r²SCAN predicts that Ti2MgO4 (space group Fd-3m, cubic) (+1% uniaxial deformation along [001]) (remark: without LO-TO splitting) has a top optical phonon of 646 cm⁻¹.
PET-MAD-S 1.6 (machine-learned potential) predicts that GaRh2Pt (space group Cmmm, orthorhombic) (remark: without LO-TO splitting) has a top optical phonon of 256 cm⁻¹.
HSE gives ordered Zn0.5Cd0.25Hg0.25S0.75Se0.25 (space group Pm, monoclinic) ((001) biaxial strain, ε = +1.2%) (remark: without LO-TO splitting) a top optical phonon of 303 cm⁻¹.
PET-OMat-S (machine-learned potential) predicts that Ga2Ti3 (space group R-3m, rhombohedral) (remark: without LO-TO splitting) has a top optical phonon of 262 cm⁻¹.
PET-MAD-S 1.6+D3(BJ) (machine-learned potential) gives CdI2-type HfSe2 (-1.6% uniaxial deformation along [1-100]) (remark: without LO-TO splitting) a top optical phonon of 234 cm⁻¹.
r²SCAN predicts that Tl2SrP2 (space group P63/mmc, hexagonal) (remark: without LO-TO splitting) has a top optical phonon of 250 cm⁻¹.
GGA-PBEsol predicts that ordered GaAs0.2Sb0.8 (space group Imm2, orthorhombic) (remark: without LO-TO splitting) has a top optical phonon of 246 cm⁻¹.
PET-MAD-S 1.6 (machine-learned potential) gives NbYSe4 (space group C2/c, monoclinic) ((010) biaxial strain, ε = +2%) (remark: without LO-TO splitting) a top optical phonon of 283 cm⁻¹.
GGA-PBEsol predicts that InCuZnMgS4 (space group I-4, tetragonal) (shear strain of +2.25% between the [001] and [110] directions) (remark: without LO-TO splitting) has a top optical phonon of 350 cm⁻¹.
HSE predicts that GaZn2Zr (space group Fm-3m, cubic) (remark: without LO-TO splitting) has a top optical phonon of 189 cm⁻¹.
r²SCAN predicts that GaAlN2 (space group Pmm2) (remark: without LO-TO splitting) has a top optical phonon of 793 cm⁻¹.
r²SCAN gives LiNCO (space group Cmcm, orthorhombic) (remark: without LO-TO splitting) a top optical phonon of 2230 cm⁻¹.
PET-OMat-S (machine-learned potential) gives LaMoGeN (space group P4/nmm) (remark: without LO-TO splitting) a top optical phonon of 612 cm⁻¹.
vdW-DF-cx gives CS14 (space group R-3m, rhombohedral) (1.5 GPa) (remark: without LO-TO splitting) a top optical phonon of 1504 cm⁻¹.
SevenNet-0 (machine-learned potential) predicts that SnAg7 (space group Fm-3m, cubic) ((111) biaxial strain, ε = +1%) (remark: without LO-TO splitting) has a top optical phonon of 150 cm⁻¹.
AM05 predicts that ZrTe (space group P-6m2, hexagonal) (remark: without LO-TO splitting) has a top optical phonon of 212 cm⁻¹.
r2SCAN+D3(BJ) predicts that Bi3AsSe6 (space group R3m) (+1% biaxial strain in the (0001) plane) (remark: without LO-TO splitting) has a top optical phonon of 202 cm⁻¹.
GGA-PBEsol gives ScRhNiZn (space group F-43m) (remark: without LO-TO splitting) a top optical phonon of 256 cm⁻¹.
GGA-PBEsol gives V5TaC3 (space group R3, rhombohedral) (remark: without LO-TO splitting) a top optical phonon of 737 cm⁻¹.
HSE predicts that ordered Ba0.5Ca0.5ZnGe (space group P-3m1, trigonal) (lattice fixed to that of BaCaZn2Sn2) (remark: without LO-TO splitting) has a top optical phonon of 164 cm⁻¹.
r²SCAN gives hexagonal Ga2S3 (space group P61, hexagonal) ((11-20)-plane biaxial strain: +2%, cell clamped out of plane) (remark: without LO-TO splitting) a top optical phonon of 402 cm⁻¹. In experiments on unstrained Ga2S3 (Cc), the highest zone-centre phonon is 407 cm⁻¹ (powder, Raman scattering).
GGA-PBEsol predicts that MnTi3 (space group Immm, orthorhombic) (1.5 GPa) (remark: without LO-TO splitting) has a top optical phonon of 276 cm⁻¹.
DFT-LDA predicts that NiAs-type ScTe (+2% [1-100] uniaxial strain, lateral dimensions fixed) (remark: without LO-TO splitting) has a top optical phonon of 230 cm⁻¹.
r²SCAN gives ordered Mg0.25Cd0.75Se0.25Te0.75 (space group P3m1, trigonal) (+1.5% uniaxial deformation along [11-20]) (remark: without LO-TO splitting) a top optical phonon of 262 cm⁻¹.